DFT results

* B2 YZn: GGA-PBE volume per atom 22.7 A^3/atom [lab value: volume = 22.90 Å³/atom (diffraction)]
* ordered AlP0.25As0.5Sb0.25 (space group #6), under uniaxial strain of +0.8% in the [001] direction: MACE-MPA-0 (machine-learned potential) volume per atom 24.0 A^3/atom
* ordered In0.5Al0.5P (space group #115), under uniaxial strain of +0.8% in the [001] direction: GGA-PBEsol (remark: without LO-TO splitting) ω_max(Γ) 411 1/cm
* PtHgO2 (space group #14), under uniaxial strain of -1% in the [010] direction: GGA-PBEsol calculated VBM–CBM gap 0.35 eV